{"formula": "trigonal YHf₂N₃", "sg": "P3̄m1", "case": "+2% [0001] uniaxial strain", "xc": "mBEEF", "volume [Å³ per atom]": 12.3}
{"formula": "Zn4S3Se", "sg": "P-4m2", "xc": "CHGNet 0.3.0 (machine-learned potential)", "remark": "without LO-TO splitting", "highest-frequency Γ mode without LO–TO splitting [cm⁻¹]": 274}
{"formula": "SrMgTi2N4", "sg": "P4mm", "xc": "PBEsol", "remark": "without LO-TO splitting", "highest-frequency Γ mode without LO–TO splitting [cm⁻¹]": 837}
{"formula": "rhombohedral V₂AlC", "sg": "R3m", "xc": "PET-OMAD-S (machine-learned potential)", "bulk elastic modulus [GPa]": 169, "measured": "V2AlC (P63/mmc): bulk modulus 152 GPa (polycrystal, ultrasonic speeds of sound)"}
{"formula": "monoclinic Mg₂Y₂Cu₂As₃P", "sg": "Cm", "xc": "r²SCAN", "density [g cm⁻³]": 5.030, "mean nearest-neighbour distance [Å]": 2.585, "a-axis length [Å]": 15.37, "b-axis length [Å]": 4.132, "c lattice constant [Å]": 7.154, "lattice angle β of the conventional cell [°]": 117.7}
{"formula": "CoNiAs", "sg": "P4/nmm", "xc": "HSE03", "computed bandgap [eV]": 0.00}
{"formula": "cubic Mg₂Si", "sg": "Fm3̄m", "case": "under biaxial strain of -1.5% in the (110) plane", "xc": "HSE06", "remark": "without LO-TO splitting", "highest-frequency Γ mode without LO–TO splitting [cm⁻¹]": 306, "measured": "unstrained Mg2Si (Fm-3m): highest zone-centre phonon 267 cm⁻¹ (at 300 K)"}
{"formula": "tetragonal Zn₂CdHgSe₄", "sg": "I4̄2m", "xc": "MS-PBEl", "effective mass of electrons [m0]": 0.06}
{"formula": "orthorhombic Sc₄As₃S", "sg": "Cmmm", "xc": "rMS-RPBEl", "average DOS within approximately ±0.2 eV of the Fermi level [states/eV per atom]": 0.225}
{"formula": "tetragonal Ba₂AgCuTe₂F₂", "sg": "P4̄m2", "case": "pressure: 3 GPa", "xc": "PBEsol", "lowest zone-center optical phonon frequency (negative if imaginary) [cm⁻¹]": 12.82}
{"formula": "cubic NbRu₂Ti", "sg": "Fm3̄m", "xc": "PBEsol", "ρ(300 K) [uOhm cm]": 50.1}
{"formula": "monoclinic Ge₂SnTeS₃", "sg": "Cm", "xc": "r²SCAN", "remark": "doubtful: it relaxed to a cell whose proportions differ from the given one's by over 8%", "volume [Å³ per atom]": 25.3}
{"formula": "orthorhombic Cu₂GeS₃", "sg": "Imm2", "case": "under uniaxial strain of +2.4% in the [001] direction, other dimensions fixed", "xc": "LDA", "average DOS within approximately ±0.2 eV of the Fermi level [states/eV per atom]": 0.093, "strain-induced change in total energy [meV per atom]": 3.771, "σ (uniaxial, tension positive) [GPa]": 2.835}
{"formula": "tetragonal WIrCu", "sg": "P4/nmm", "xc": "PET-OMat-S (machine-learned potential)", "lowest zone-center optical phonon frequency (negative if imaginary) [cm⁻¹]": 51.70}
{"formula": "orthorhombic Al₂NP", "sg": "Pmn2₁", "case": "under biaxial strain of -2% in the (001) plane", "xc": "PET-MAD-S 1.6 (machine-learned potential)", "strain-induced change in total energy [meV per atom]": 11.20, "mean biaxial stress (tension positive) [GPa]": -6.288}
{"formula": "WNi6Zn", "sg": "P4/mmm", "case": "+1% biaxial strain in the (001) plane", "xc": "PET-OMat-S (machine-learned potential)", "strain-induced change in total energy [meV per atom]": 1.793, "mean biaxial stress (tension positive) [GPa]": 2.408}
{"formula": "cubic MgScPtRh", "sg": "F4̄3m", "xc": "optPBE-vdW", "average electron speed at the Fermi level [10⁵ m/s]": 4.283, "Hill-averaged shear modulus GH [GPa]": 34.86, "aggregate Young's modulus Y (VRH) [GPa]": 96.02, "C11 [GPa]": 148.0, "C12 [GPa]": 121.8, "C44 [GPa]": 65.44}
{"formula": "B19 WIr", "case": "under biaxial strain of -0.75% in the (010) plane", "xc": "SevenNet-0 (machine-learned potential)", "lowest zone-center optical phonon frequency (negative if imaginary) [cm⁻¹]": 67.15}
{"formula": "A-type Gd₂O₃", "case": "[11̄00]–[0001] shear strain: +1.12%", "xc": "r²SCAN", "lowest zone-center optical phonon frequency (negative if imaginary) [cm⁻¹]": 103.6}
{"formula": "rhombohedral La₂IrTe", "sg": "R3̄m", "xc": "BEEF-vdW", "bulk elastic modulus [GPa]": 60}
{"formula": "stannite-type Cu₂MnSnS₄", "case": "under biaxial strain of +0.5% in the (110) plane", "xc": "r²SCAN", "lowest zone-center optical phonon frequency (negative if imaginary) [cm⁻¹]": 71.83}
{"formula": "MgZn4Te4Se", "sg": "I-4", "xc": "r²SCAN", "hole effective mass mh* harmonically averaged over directions [m0]": 0.282, "highest Γ-point phonon frequency of the simulation cell [cm⁻¹]": 259.9, "mixing energy relative to MgZn₄Se₅ and MgZn₄Te₅ in the I4̄ structure [meV per atom]": 19.58}
{"formula": "ZrNbAl4", "sg": "F-43m", "xc": "PET-MAD-S 1.6 (machine-learned potential)", "remark": "without LO-TO splitting", "highest-frequency Γ mode without LO–TO splitting [cm⁻¹]": 533}
{"formula": "monoclinic PtPdIn", "sg": "C2/m", "case": "[010]–[001] shear strain: +1.8%", "xc": "v2-sregTM", "average DOS within approximately ±0.2 eV of the Fermi level [states/eV per atom]": 0.323}
{"formula": "monoclinic Cd₄MgHgSe₅Te", "sg": "Cm", "xc": "LMBJ", "effective mass of electrons [m0]": 0.17}
{"formula": "cubic Sc₃GaO", "sg": "Pm3̄m", "xc": "r²SCAN", "average DOS within approximately ±0.2 eV of the Fermi level [states/eV per atom]": 0.590, "Drude plasma energy ħω_p averaged over directions [eV]": 3.641, "ρ0λ averaged over transport directions [10⁻¹⁶ Ω m²]": 14.26}
{"formula": "orthorhombic GeSiO₄", "sg": "Cmmm", "xc": "HISS", "computed bandgap [eV]": 6.60}
{"formula": "Ba2PbF6", "sg": "Immm", "xc": "r²SCAN", "effective mass of electrons [m0]": 0.93}
{"formula": "Ti3Ru2Au", "sg": "P4/mmm", "xc": "optB88-vdW", "average DOS within approximately ±0.2 eV of the Fermi level [states/eV per atom]": 0.853}
{"formula": "triclinic Al₃GaO₄", "sg": "P1", "case": "-1.2% [001] uniaxial strain", "xc": "r²SCAN+D3(BJ)", "computed bandgap [eV]": 2.85}
{"formula": "KTlS", "sg": "P3m1", "xc": "LDA", "computed bandgap [eV]": 1.59}
{"formula": "rhombohedral BeCd₂ZnS₄", "sg": "R3m", "case": "under uniaxial strain of +2.4% in the [112̄0] direction, other dimensions fixed", "xc": "PBEsol", "strain-induced change in total energy [meV per atom]": 3.444, "σ (uniaxial, tension positive) [GPa]": 2.198}